Benchmark for alpha-K2TaF7

Volume: calculated: r2SCAN 15.57 Å³/atom | experiment: 15.84 Å³/atom (diffraction)